crystal & space group & case & functional & remark & result & expt. \\
\hline
Sc4Ag2ZnGa & R-3m & (11-20) surface, 11.8 Å film & HISS & - & near-Fermi-level density of states (DOS, window half-width ≈ 0.2 eV) 0.527 states/eV per atom & - \\
In2SnSe & I-42d & (110) surface, 9.0 Å film & HSE & - & computed VBM–CBM gap 1.10 eV & - \\
TaCs2Br6 & P-3m1, trigonal & - & WC & - & bulk modulus B_0 13 GPa & - \\
Al2In4P2Sb3As & Pm, monoclinic & - & r²SCAN & - & CBM effective mass 0.06 m_0 & - \\
CaF2 (calcium fluoride) & Fm-3m, cubic & (311) surface, 16.3-Å-thick slab & HSE & - & computed smallest valence-to-conduction band gap at the same k-point 7.629 eV & bulk CaF2 (Fm-3m): smallest direct gap 12.1 eV (far-UV reflectance) \\
Ta5GaSi2 & Fmmm & Cd substituting for Ga, 1 in 4 & N12 & doubtful: it includes the strain energy of another functional's geometry & substitution energy 2.35 eV & - \\
Ba2FeNbO6 & P4/mmm & Hf substituting for Nb, 1 in 4 & HSE & not the ground state; doubtful & cell spin magnetic moment 19 Bohr magnetons & - \\
CuRhIrSi & F-43m, cubic & neutral iridium vacancy (VIr), 32 atoms per supercell & r²SCAN & - & near-Fermi-level density of states (DOS, window half-width ≈ 0.4 eV) 0.414 states/eV per atom & - \\
ScAu2Si & Cmcm & (110) surface, 11.1 Å film & r2SCAN+SOC & - & work function 4.84 eV & - \\
CuAgLa & C2/m, monoclinic & - & r²SCAN & - & ΔE_f -0.23 eV atom⁻¹ & - \\
Cu2PdPt8 (001) surface & C2/m, monoclinic & 11.8-Å-thick slab & GGA-PBEsol & - & surface energy per unit area 2.19 J/m2 & - \\
Sc2La2Sb2P (100) surface & I4/mmm, tetragonal & 4.8-Å-thick slab & r2SCAN+SOC & - & work function 2.91 eV & - \\
BiPtSe & P2_13, cubic & antimony replacing bismuth (SbBi), on 1 of 8 sublattice sites & r2SCAN-L & - & near-Fermi-level density of states (DOS, window half-width ≈ 0.4 eV) 0.425 states/eV per atom & - \\
zincblende aluminum phosphide & - & palladium replacing aluminum (PdAl), on 1 of 27 sublattice sites & r²SCAN & doubtful: the moment doesn't fit the electron count, so bands are partly filled on this k-mesh & cell spin magnetic moment 1.25 Bohr magnetons; largest local spin magnetic moment μ_spin 0.314 Bohr magnetons & - \\
AlIn6P6Sb & R3m, rhombohedral & neutral antimony-on-phosphorus antisite (SbP) (site 6 of 6), 42 atoms per supercell & HSE & - & computed electronic gap between occupied and empty levels 0.052 eV & - \\
RhNb & P4/mmm, tetragonal & titanium replacing niobium (TiNb), on 1 of 16 sublattice sites & GGA-PBEsol & doubtful & substitution energy -0.49 eV & - \\
Zr4Mg3 (0001) surface & P6_3/m, hexagonal & 9.9-Å-thick slab & HSE & doubtful: it includes the strain energy of another functional's geometry & surface energy per unit area 1.34 J/m2 & - \\
Al3Pd2Ce & P6/mmm, hexagonal & - & GGA-PBEsol & - & spin polarisation near the Fermi level 24.49 %; largest local spin magnetic moment μ_spin 0.296 Bohr magnetons & ordered moment 0.47 μB (for Ce, at a low temperature, by neutron diffraction, on an annealed polycrystal) \\
AlGa7Sb8 & Amm2, orthorhombic & zinc replacing gallium (ZnGa) (site 3 of 4), on 1 of 14 sublattice sites & PET-MAD-S 1.6 (machine-learned potential) & - & substitution energy 0.21 eV & - \\
V4W3Mn & P4/mmm & (110) surface, 4.2 Å film & HSE & doubtful: it includes the strain energy of another functional's geometry & surface energy per unit area 3.35 J/m2 & - \\
YCuSTe & P21/c & - & vdW-DF3-opt1 & - & ΔE_f -1.27 eV atom⁻¹ & - \\
sodalite-type tetracalcium trialuminate & - & - & optB88-vdW & - & computed maximum bandgap in the neighbourhood of the Fermi energy 3.906 eV; computed electronic gap between occupied and empty levels 3.906 eV & - \\
Sr2Pt3AuSi4 & P-4m2 & neutral Pt-on-Au antisite, 40-atom cell & HISS & - & near-Fermi-level density of states (DOS, window half-width ≈ 0.4 eV) 0.332 states/eV per atom & - \\
monoclinic indium germanate & - & - & GGA-PBEsol & - & computed maximum bandgap in the neighbourhood of the Fermi energy 1.995 eV; computed electronic gap between occupied and empty levels 1.995 eV & band gap 4.43 eV \\